Simulation summary

B2 GdRh was studied in revPBE, where its m_spin(Gd) equals 6.97 μB and its m_spin(Rh) equals 0.09 μB. In experiments on CaF2 (Fm-3m), the refractive index is 1.43 (fluorite, at 1000 nm). In experiments on CaF2 (Fm-3m), the size of the birefringence is 0.0025 (evaporated film, from columnar microstructure, optic axis normal to film). Within LDA, alpha-CaF2 (remark: of the electrons alone, at long wavelengths) is found to have a refractive index n of 1.54 and an optical anisotropy Δn of 0.000. In the lab, KO10V4 (Cmcm) shows a = 3.678, b = 11.612, c = 18.633 Å (diffraction, on the paper's own axes). Within BLYP, KO10V4 in Cmcm, no. 63 (remark: it relaxed far from the starting structure) is found to have a lattice parameter a of 3.658 Å, a unit cell dimension b of 11.524 Å and a c-axis lattice parameter of 29.990 Å. As measured, GaPd (P213) has a formation enthalpy of -143 kJ/mol (give or take 0.024, by high-temperature direct synthesis calorimetry). GaPd in P2_13, no. 198 was studied in vdW-DF3-opt2, where its formation energy equals -0.64 eV atom⁻¹. As measured, SSm (Fm-3m) has a Debye temperature of 267 K (black, from elastic constants, calculated from measured sound velocities, sound velocity). rocksalt SSm in Fm-3m, no. 225 (4f electrons in the valence) was studied in PBE0, where its Debye temperature T_D equals 277 K. In experiments on CrCs2O4 (Pnma), a = 8.363, b = 6.226, c = 11.135 Å (diffraction, on the paper's own axes). CrCs2O4 in Pnma, no. 62 was studied in revTPSS, where its lattice parameter a equals 8.526 Å, its unit cell dimension b equals 6.328 Å and its c-axis lattice parameter equals 11.312 Å. Experimentally, GeS2 (P21/c) has a formation enthalpy of -125 kJ/mol (at 298 K, by fluorine bomb calorimetry). β-GeS2 was studied in r2SCAN, where its formation energy equals -0.39 eV atom⁻¹. Experimentally, Mo4O15Y2 (P21/c) has a = 6.811, b = 9.583, c = 10.512 Å (monoclinic, single crystal, 293 K, single-crystal X-ray diffraction, on the paper's own axes). Within BLYP, Mo4O15Y2 in P2_1/c, no. 14 is found to have a lattice parameter a of 7.213 Å, a unit cell dimension b of 9.735 Å, a c-axis lattice parameter of 10.846 Å and a beta of 104.30 °. In the lab, Al (Fm-3m) shows a shear modulus of 27.2 GPa (A1 (fcc), polycrystal), a Young's modulus of 70 GPa (bulk), a Poisson's ratio of 0.347 (treated as isotropic solid), a C11 of 108 GPa (fcc) and a C12 of 60.7 GPa (300 K). Within BEEF-vdW, Al in Fm-3m, no. 225 is found to have an isotropic shear modulus of 33.8 GPa, a polycrystalline elastic modulus E of 89.5 GPa, a polycrystalline Poisson's ratio ν of 0.321, a second-order elastic constant C11 of 123 GPa, a second-order elastic constant C12 of 63.8 GPa and a second-order elastic constant C13 of 63.8 GPa. BaEr2CuO5 in Pnma was studied in PBEsol (remark: of the electrons alone, at long wavelengths), where its refractive index n equals 2.66 and its optical anisotropy Δn equals 0.658. Within r2SCANh, EuMnO3 in Pnma, no. 62 is found to have a magnetic moment per atom of 0.52 Bohr magnetons per atom. B20 RuGe in P213 was studied in r2SCAN+D3, where its formation energy equals -0.30 eV atom⁻¹.